DFT results

Compound, Symmetry, System, Method, Remark, Result, measured
VZrTi2N4, C2/m, -, SevenNet-l3i5 (machine-learned potential), -, VRH shear modulus G 129.0 GPa; Young's modulus (Voigt–Reuss–Hill average) 333.4 GPa; Poisson's ratio (Hill) 0.292; longitudinal wave velocity of the polycrystalline aggregate 8.511 km s⁻¹; transverse elastic wave velocity in the polycrystal 4.613 km s⁻¹; θD^el 709.8 K, -
WN (tungsten mononitride), P6_3mc, (0001) plane strained biaxially by -3.6%, DFT-PBEsol, -, DOS near EF (about ±0.2 eV) 0.580 states/eV per atom; average vF 4.491 10⁵ m/s; strain-induced change in total energy 49.13 meV/atom; half-trace of the in-plane stress tensor (compression negative) -20.43 GPa, -
ordered AlP0.5Sb0.5, P-4m2, -, DFT-PBEsol, without LO-TO splitting, highest phonon wavenumber at q = 0 (without LO–TO splitting) 383 cm⁻¹, -
Eu2Cu9Mn3P7, Pm, -, PBE+U, -, magnetic moment per atom 0.5 μ_B/atom, -
Sc6GaC2Bi, P4/mmm, -, DFT-PBE, -, DOS near EF (about ±0.2 eV) 0.502 states/eV per atom, -
α-tin selenide, -, -, r²SCAN+rVV10, -, heat of formation -0.5 eV/atom, formation enthalpy -88.7 kJ/mol
Bi2FeAlO6, Pmm2, -, rev-vdW-DF2, not the ground state, heat of formation -1.8 eV/atom, -
SnGeRhVTe6, -, "isolated sheet, biaxial in-plane strain ε = +2.4%", PBEsol+U, doubtful, EA 4.5 eV, -
Pb2CGe, Pmn2_1, -, PET-MAD-S 1.6 (machine-learned potential), -, heat of formation 0.9 eV/atom, -
MgCdTe2, P3m1, at 4 GPa, DFT-PBEsol, without LO-TO splitting, highest phonon wavenumber at q = 0 (without LO–TO splitting) 278 cm⁻¹, -
PbZnSe2, -, "isolated sheet, biaxial in-plane strain ε = +1.5%", DFT (LDA), doubtful, VBM depth below vacuum 6.3 eV, -
ordered K0.5Li0.5HO, Pm, -, DFT-PBEsol, -, heat of formation -1.4 eV/atom, -
Ag6AlBi, Pmm2, +1.5% [010] uniaxial strain, PBE+D3(BJ), -, DOS near EF (about ±0.2 eV) 0.290 states/eV per atom, -
violarite (FeNi2S4), -, (110) plane strained biaxially by -0.5%, PET-MAD-S 1.6 (machine-learned potential), -, volume per atom 14 A^3/atom, unstrained FeNi2S4 (Fd-3m): volume 15.14 Å³/atom (diffraction)
WSnS4, P-6m2, -, PBE+D3(BJ), -, lowest ω_opt(Γ) (< 0 if imaginary) 31.97 cm⁻¹, -
MnNiP2S6, C2, -2.4% biaxial strain in the (001) plane, rev-vdW-DF2, -, magnetic moment per atom 0.3 μ_B/atom, -
NbAs, I41md, -, PET-MAD-S 1.6 (machine-learned potential), -, VRH shear modulus G 85.87 GPa; Young's modulus (Voigt–Reuss–Hill average) 217.4 GPa; elastic constant C11 257.3 GPa; elastic constant C12 134.4 GPa; elastic constant C13 107.5 GPa; elastic constant C33 198.2 GPa, -
In6PAs5, P3m1, "under biaxial strain of +2.4% in the (0001) plane, other dimensions fixed", GFN1-xTB (tight binding), -, lowest ω_opt(Γ) (< 0 if imaginary) 20.94 cm⁻¹, -
ordered Zr0.5Ti0.5Se2, P-4m2, -, DFT-PBE, doubtful, DOS near EF (about ±0.2 eV) 0.108 states/eV per atom, -
HfSSe, -, "isolated sheet, biaxial in-plane strain ε = -0.5%", DFT (r2SCAN), -, EA 4.9 eV, -
MgZnO2, Cm, at 12 GPa, PBE+D3(BJ), -, hole effective mass (harmonic mean over directions) 0.953 m_0, -
ordered AlSe0.75S0.25, P3m1, lattice fixed to that of Ga4Se3S, PBE+D3(BJ), -, hole effective mass (harmonic mean over directions) 0.413 m_0, -
LiMg2Mn3O8, R3m, -, LAK, -, DOS near EF (about ±0.4 eV) 0.239 states/eV per atom; spin polarization near the Fermi level -41.56 %; largest local magnetic moment (spin contribution) 2.603 μ_B, -
ordered CoNiAs1.5P0.5, Pmm2, under 10 GPa, DFT-PBEsol, -, volume per atom 12 A^3/atom, -
wurtzite magnesium telluride, -, (0001) plane strained biaxially by -1.2%, DFT-PBEsol, -, volume per atom 33 A^3/atom, unstrained MgTe (P63mc): volume 32.42 Å³/atom (diffraction)
YSc4N5, Immm, -, MACE-MPA-0+D3(BJ) (machine-learned potential), -, heat of formation -2.0 eV/atom, -
CsRbYTlCl6, F-43m, -, PET-MAD-S 1.6 (machine-learned potential), -, heat of formation -2.2 eV/atom, -
VSiC2, P3m1, lattice fixed to that of MoSiC2, DFT-PBEsol, -, DOS near EF (about ±0.4 eV) 0.461 states/eV per atom; spin polarization near the Fermi level 12.13 %; largest local magnetic moment (spin contribution) 0.570 μ_B, -
Sn3Bi2, P-3m1, lattice fixed to that of Pb3Bi2, DFT-PBEsol, without LO-TO splitting, highest phonon wavenumber at q = 0 (without LO–TO splitting) 97 cm⁻¹, -
ordered Sn0.5Ge0.5S0.5Se0.5, -, isolated sheet, WC, "doubtful: the k-points may have missed a band edge, or a crossing of bands", EA 3.8 eV, -
SnGe4Si, Imm2, (001) plane strained biaxially by +2%, DFT-PBE, doubtful, strain-induced change in total energy 6.285 meV/atom, -
Ni2GaSb, Pmn2_1, "under biaxial strain of +3.6% in the (001) plane, other dimensions fixed", PET-MAD-S 1.6 (machine-learned potential), -, strain-induced change in total energy 30.66 meV/atom; half-trace of the in-plane stress tensor (compression negative) 8.324 GPa, -